SrBiO₂Cl (#63) by MACE-MPA-0 (machine-learned potential) => V/N 21 Å³ per atom
Au3Ag2In2Si3 (Pm) by PBEsol => V/N 19 Å³ per atom
Fe6PtAg (P4/mmm) by EAM (force field) => V/N 13 Å³ per atom
α-Cs3Sb2Cl9 (P321) by PET-OMAD-S (machine-learned potential) => V/N 33 Å³ per atom; vs measured: volume = 33.68 Å³/atom (diffraction)